Calculated properties

In experiments on unstrained Ti (P63/mmc), the volume is 17.64 Å³/atom (diffraction). When omega-Ti (biaxial ε_∥ = -0.8%, (11-20) plane) is calculated with GFN1-xTB (tight binding), the V/N is 18.0 Å³ per atom.

We ran PBE on Ge2SSe (space group R-3m) and found that its V/N is 21.3 Å³ per atom.

We ran PET-OMat-S (machine-learned potential) on HfSnO4 (space group P21/m) (+1% biaxial strain in the (010) plane) and found that its strain energy is 1.727 meV per atom and its direction-averaged in-plane stress σ_ip (positive for tension) is 2.263 GPa.

As measured, unstrained LiNbO3 (R3c) has a volume of 10.62 Å³/atom (293 K, diffraction). We ran LDA on LiNbO3 (space group C2/m) (+1% uniaxial strain along [010]) and found that its V/N is 11.8 Å³ per atom.